1. CuGaS₂ (copper gallium sulfide) (P3m1): MACE-MPA-0 (machine-learned potential) K0 67 GPa [expt.: CuGaS2 (chalcopyrite, I-42d): bulk modulus = 96 GPa]
2. Ga₄PN₂As (Amm2): MACE-MPA-0 (machine-learned potential) cell volume per atom 16.6 Å³ per atom
3. Sn₄Si₄C₅Ge₃ (Pm), B substitutional on C (next to 2 Si and 2 Sn), 1 out of 10: r2SCAN length of lattice vector a 6.359 Å, cell length b 3.535 Å, c-axis lattice parameter 12.14 Å, ⟨d⟩ from the doped site to its 4 NNs 2.152 Å, relative variation of the volume per atom 0.488 %
4. CuP₂ (copper diphosphide) (P2₁/c), Zn substitutional on Cu, 1 out of 8: PBEsol length of lattice vector a 5.778 Å, cell length b 4.799 Å, c-axis lattice parameter 7.420 Å, ⟨d⟩ from the doped site to its 5 NNs 2.422 Å, relative variation of the volume per atom 1.097 %
5. Zr₂GeSiO₈ (I-4), neutral Zr monovacancy (site 2 of 2), 24-atom supercell: PBE total spin moment per cell 1.999 μ_B, largest single-site spin moment (m_max) 0.747 μ_B
6. SrBiO₂Cl (Cmcm), (100) surface, slab thickness = 5.7 Å: r2SCAN E_surf 0.83 J m⁻²
7. BSb (boron antimonide), atomically thin sheet: r2SCAN electron affinity χ 4.20 eV
8. sphalerite zinc telluride, (110) surface, slab thickness = 6.6 Å: PBE ionisation energy 5.25 eV [expt.: ionisation energy = 5.76 eV ((110) face)]
9. ScBi2SbTe6, Ga substituting for Bi (site 2 of 2) in a sheet, 1 in 4: WC (remark: doubtful: it includes the strain energy of another functional's geometry) substitution energy E_sub 0.33 eV
10. Sb₄SSe₃Te₂ (Cm), atomically thin sheet, 2 monolayers: r2SCAN+rVV10 (remark: doubtful) ionisation energy 5.78 eV
11. Hg₂SSe (P3m1): PET-OMAD-S (machine-learned potential) formation energy per atom -0.19 eV/atom
12. CuAu-ordered InGaSb₂: PBE+D3 (remark: doubtful: it includes the strain energy of another functional's geometry) E_mix (ref. InSb and GaSb, both F-43m) 14.40 meV/atom
13. Ti₄PdPt₃Ge₄ (P-43m), neutral Pt monovacancy, 24-atom supercell: LDA theoretical largest energy gap near the Fermi level 0.518 eV, theoretical gap between the highest occupied and lowest unoccupied levels 0.518 eV
14. TaNbO₅ (P2₁/m): r2SCAN theoretical largest energy gap near the Fermi level 2.673 eV, theoretical gap between the highest occupied and lowest unoccupied levels 2.673 eV
15. NaLiTaNbO₆ (R3): HSEsol theoretical largest energy gap near the Fermi level 5.748 eV, theoretical gap between the highest occupied and lowest unoccupied levels 5.748 eV
16. RuPd₂NiGe₂ (P-4m2), (001) surface, slab thickness = 6.4 Å: r2SCAN (remark: doubtful: it includes the strain energy of another functional's geometry) E_surf 1.31 J m⁻²